formula & symmetry & functional & cell volume per atom [Å3/atom] & observed \\
\hline
Zn3Al & Imm2 & HSE06 & 15.8 & - \\
TiMo3CN & #44 & PBEsol & 11.9 & - \\
YbMn2Sb2 & #164 & AM05+U & 23.9 & volume 26.35 Å³/atom (diffraction) \\
HfSiCSn & P3m1 & PBEsol & 18.4 & - \\